[PBE+D3] L12 NbRh3: volume = 14.3 Å³ per atom; vs observed: volume 14.43 Å³/atom (diffraction)
[HISS] α-iron tetraphosphide, on the r2SCAN structure: calculated direct gap Eg^dir = 2.50 eV; vs observed: band gap 0.32 eV (monoclinic, 300 K, thermal gap, twice the resistivity activation energy, resistivity vs temperature)
[BLYP] bismuth orthosilicate (space group I-43d): lattice parameter a = 10.612 angstrom; vs observed: a = 10.278 Å (diffraction)
[PBEsol] beryllium telluride (space group F-43m): E_form = -0.35 eV per atom
[r2SCAN+D3] Ba2YGaTe5 (space group Cmc2_1): E_form = -1.56 eV per atom
[revTPSS] manganese bismuth telluride (space group R-3m): modulus of elasticity in shear (isotropic) = 16.0 GPa, isotropic modulus of elasticity E = 39.5 GPa, isotropic transverse contraction ratio = 0.235, elastic stiffness constant C11 = 60.0 GPa, elastic stiffness constant C12 = 18.1 GPa, elastic stiffness constant C13 = 14.5 GPa
[an optimally tuned hybrid] lithium hydride (space group Fm-3m), on the r2SCAN structure: calculated energy band gap = 5.12 eV
[HSEsol] antifluorite potassium selenide: calculated energy band gap = 2.99 eV
[HSE06] orthorhombic germanium disulfide (remark: it relaxed far from the starting structure): E_form = -0.40 eV per atom; vs observed: GeS2 (phase not stated): formation enthalpy -125.4 kJ/mol (298 K)
[HSE06+D3] monoclinic copper germanium sulfide: modulus of elasticity in shear (isotropic) = 35.9 GPa, isotropic modulus of elasticity E = 94.5 GPa, isotropic transverse contraction ratio = 0.316, elastic stiffness constant C11 = 144 GPa, elastic stiffness constant C12 = 59.9 GPa, elastic stiffness constant C13 = 51.9 GPa
[BEEF-vdW] zinc-blende BeS (space group F-43m): lattice parameter a = 4.885 angstrom; vs observed: a = 4.865 Å (sphalerite, 298 K)
[vdW-DF2] cubic europium(II) fluoride: volume = 17.6 Å³ per atom; vs observed: volume 16.23 Å³/atom (diffraction)